Task: estimate the r²SCAN result for SnInPt (P4/mbm, #127).
Answer: ρ 11.54 g/cc, E_hull (compound itself excluded from the hull) 162 meV/atom, cohesive energy (E_coh) 4.18 eV atom⁻¹ and D(EF) 0.34 per eV per atom

Task: estimate the r²SCAN result for NpLuS₂ (R3̄m, #166).
Answer: ρ 9.40 g/cc, E_hull (compound itself excluded from the hull) -16 meV/atom, cohesive energy (E_coh) 5.73 eV atom⁻¹ and D(EF) 0.51 per eV per atom

Task: estimate the r²SCAN+rVV10 result for Be₂CaSrO₄ (I4̄, #82).
Answer: G-modulus 58 GPa and Young's modulus E 153 GPa

Q: What does r²SCAN give for ZnPt₅₀RuNi₂₆ (P3, #143)?
A: The ρ is 17.32 g/cc, the E_hull (compound itself excluded from the hull) is 0 meV/atom, the cohesive energy (E_coh) is 5.43 eV atom⁻¹ and the D(EF) is 0.47 per eV per atom.

Task: estimate the GGA-PBEsol result for a (130)-oriented surface of Nb₄TaS₄ (I4/m, #87).
Answer: electron work function 3.81 eV

Task: estimate the r²SCAN+U result for a neutral Zn vacancy in La4Zn2TaVO12 (P-1) (Zn-rich).
Answer: formation enthalpy 1.24 eV

Q: What does r²SCAN+U give for NiRaO₃ (P6₃/mmc, #194)?
A: The bulk modulus K is 95 GPa.

Task: estimate the GGA-PBEsol result for the (10-13) surface of HfZr3SnB2N2 (P63mc).
Answer: specific surface energy 2.23 J/m2

Q: What does r²SCAN+rVV10 give for LiIr2Te4 (R-3m)?
A: The ρ is 9.19 g/cc, the E_hull (compound itself excluded from the hull) is 103 meV/atom, the cohesive energy (E_coh) is 4.24 eV atom⁻¹ and the D(EF) is 0.49 per eV per atom.

Task: estimate the r²SCAN+rVV10 result for Be10Ge3Te16 (P-43n).
Answer: bulk modulus K 46 GPa

Task: estimate the r²SCAN result for Sc18Co8Ga4GeSi (P4/mmm).
Answer: ρ 4.83 g/cc, E_hull (compound itself excluded from the hull) 74 meV/atom, cohesive energy (E_coh) 4.50 eV atom⁻¹ and D(EF) 0.49 per eV per atom

Q: What does r²SCAN give for GaMo₂B₂ (Pmmn, #59)?
A: The fully quasi-harmonic mean linear thermal expansivity at room temperature computed with r2SCAN is 7.6 10⁻⁶/K, the percentage of the positive CTE contribution offset by negative-Grüneisen modes at room temperature (r2SCAN) is 0.00 %, the minimum eigenvalue of the thermal expansion tensor at room temperature calculated with r2SCAN is 3.1 10⁻⁶/K and the largest principal thermal expansion coefficient at room temperature calculated with r2SCAN is 10.7 10⁻⁶/K.

Q: What does r²SCAN+rVV10 give for rubidium polyphosphate (Cmcm, #63)?
A: The net magnetic moment μ is 0.00 μB per atom.

Q: What does learned potential, on a structure that it relaxed and DFT didn't give for a (001)-oriented surface of V₃Mn₃O₈ (P1̄, #2)?
A: The ΔE_O* (MLFF energy and relaxation, not DFT-relaxed) is 0.11 eV, the CO adsorption energy from a machine learning potential (structure relaxed with that potential, not DFT) is -0.77 eV and the machine-learning force field (MLFF) ΔE_ads(O) − ΔE_ads(CO) after MLFF relaxation with no DFT refinement is 0.88 eV.

Q: What does r²SCAN give for Hf₃ScMnN₅ (Cm, #8)?
A: The ΔHf is -1.76 eV atom⁻¹.

Q: What does HSE give for beryllium orthosilicate (P1̄, #2)?
A: The theoretical E_gap is 7.12 eV.
When Be2SiO4 (R-3) is measured, the band gap is 8.5 eV (single crystal, 300 K, estimate from VUV reflection and luminescence excitation spectra).